Calculated properties

Crystal  Symmetry  Theory  Average volume per atom [Å³/atom]  lab value
rocksalt lead telluride  -  PET-OMAD-S (machine-learned potential)  33.4  volume = 33.60 Å³/atom (diffraction)
InAlGa2O6  R3  GGA-PBE  10.5  -
YScAl2O6  R32  RPBE  10.3  -
PtPd  I41/amd  GGA-PBE  15.4  -